Calculated properties

Calculations on bcc Ba with SCAN yield an atomic volume of 65 Å³/atom. When it is measured, the volume is 62.50 Å³/atom (5 K, diffraction). Calculations on Cr2AlNbSe6 in R3, rhombohedral ((0001) biaxial strain, ε = -0.75%) with PBEsol yield an atomic volume of 19 Å³/atom. With PBE, we obtain for ordered Zr0.25Ti0.75Si in Cmc2_1, orthorhombic an atomic volume of 16 Å³/atom. With PET-OMAD-S+D3(BJ) (machine-learned potential), we obtain for 1T-HfSe2 in P-3m1 (+0.8% biaxial strain in the (0001) plane) an atomic volume of 23 Å³/atom. With MACE-MPA-0 (machine-learned potential), we obtain for Ga4Al4N5P3 in Pm, monoclinic an atomic volume of 14 Å³/atom. With PBEsol, we obtain for Zr3NbC4 in R-3m (+1% biaxial strain in the (0001) plane) an atomic volume of 12 Å³/atom. Calculations on NaYAsBr in R3m, rhombohedral (pressurized to 2 GPa) with LDA yield an atomic volume of 24 Å³/atom. Calculations on ordered K0.8Na0.2Cl in R-3m, rhombohedral ((0001) biaxial strain, ε = +1.2%) with PBE yield an atomic volume of 31 Å³/atom.